{"compound": "CsTlRuBr6", "space_group": "P4_2/mmc, tetragonal", "method": "DFT-PBEsol", "mean atomic volume [Å^3/atom]": 30.0}
{"compound": "Y2GeC", "space_group": "P6_3/mmc, hexagonal", "method": "DFT-PBEsol", "mean atomic volume [Å^3/atom]": 20.3}
{"compound": "Mg2Ir2Ga3", "space_group": "C2/m, monoclinic", "system": "-2.4% biaxial strain in the (001) plane", "method": "DFT-r2SCAN", "mean atomic volume [Å^3/atom]": 16.5}
{"compound": "C6H14N2", "space_group": "P2_1/c, monoclinic", "system": "+0.75% biaxial strain in the (001) plane", "method": "rVV10", "mean atomic volume [Å^3/atom]": 7.5, "measured": "unstrained C6H14N2 (P21/c): volume = 8.56 Å³/atom (170 K, diffraction)"}
{"compound": "RbKSrCr2O8", "space_group": "R3m, rhombohedral", "system": "+3% biaxial strain in the (0001) plane", "method": "DFT-HSE06", "mean atomic volume [Å^3/atom]": 16.5}
{"compound": "Ru3ZnSi2", "space_group": "P4/mmm, tetragonal", "system": "at 9 GPa", "method": "MACE-MPA-0 (machine-learned potential)", "mean atomic volume [Å^3/atom]": 12.5}
{"compound": "Ni3Au4", "space_group": "I4/mmm, tetragonal", "system": "-1.2% uniaxial strain along [100]", "method": "EAM (force field)", "mean atomic volume [Å^3/atom]": 14.5}
{"compound": "HfNbF6", "space_group": "Fm-3m", "system": "+0.5% biaxial strain in the (111) plane", "method": "DFT-PBEsol", "mean atomic volume [Å^3/atom]": 17.5}
{"compound": "Au4InSn2Sb", "space_group": "Pmm2", "method": "DFT-PBEsol", "mean atomic volume [Å^3/atom]": 21.4}
{"compound": "boron monoselenide", "space_group": "Fmm2, orthorhombic", "method": "DFT (LDA)", "mean atomic volume [Å^3/atom]": 15.9}
{"compound": "PbSnTe2", "space_group": "Amm2, orthorhombic", "method": "rVV10", "mean atomic volume [Å^3/atom]": 34.5}
{"compound": "ordered Hg0.375Zn0.625S0.625Se0.375", "space_group": "P3m1, trigonal", "system": "-1% biaxial strain in the (0001) plane", "method": "DFT-PBEsol", "mean atomic volume [Å^3/atom]": 22.3}